Within PBE, Cs1 O2 Sc1 (space group P63/mmc) (without spin polarization) is found to have a formation energy of -2.5 eV/atom.
As measured, BaZrO3 (Pm-3m) has a formation enthalpy of -1780 kJ/mol (298 K, Barin's thermochemical tables). Within r²SCAN, barium zirconium oxide (space group P63/mmc) is found to have a formation energy of -3.5 eV/atom.
Within r²SCAN, ordered NaAsSe1.5S0.5 (space group P1) is found to have a formation energy of -0.7 eV/atom.
Fe3 N8 Sr8 (space group C2/m) was studied in PBE, where its formation energy equals -0.6 eV/atom.
Bi1 Cr2 Li1 O6 (space group R3) was studied in r²SCAN, where its formation energy equals -1.9 eV/atom.
Cs3 Na1 O16 Pb7 (space group Cmcm) was studied in r²SCAN+rVV10, where its formation energy equals -1.2 eV/atom.
Within r²SCAN, KAgTe2 (space group P4/nmm) is found to have a formation energy of -0.6 eV/atom.
Within r²SCAN, CaAlTaO5 (space group C2/c) is found to have a formation energy of -3.3 eV/atom.